Simulation summary

formula, space group, functional, result, measured
AlRu2LaC, "Cmcm, orthorhombic", DFT-r2SCAN, reflectance (450 nm) 50 %; reflectance (550 nm) 51 %; reflectance (633 nm) 53 %; reflectance (650 nm) 53 %, -
In5Zr4Sc, "P4/mmm, tetragonal", DFT-r2SCAN, permittivity at 633 nm (ε1) 3.7; permittivity at 633 nm (ε2) 17, -
ordered Hf0.5Zr0.5In, "Cmmm, orthorhombic", DFT-r2SCAN, quadrupole coupling size (Zr) 22.3 MHz; highest NQR line (Zr) 6.65 MHz; field gradient Vzz (In) -14.4 ×10²¹ V/m²; field gradient's asymmetry (In) 0.01; quadrupole coupling size (In) 270 MHz; highest NQR line (In) 44.9 MHz, -
D022 titanium trialuminide, "I4/mmm, tetragonal", DFT-r2SCAN, field gradient Vzz (Ti) -2.47 ×10²¹ V/m²; field gradient's asymmetry (Ti) 0.00; quadrupole coupling size (Ti) 14.7 MHz; highest NQR line (Ti) 3.16 MHz, "quadrupole coupling = 14.39 MHz (for Ti, for ⁴⁹Ti, at room temperature, by nuclear magnetic resonance)"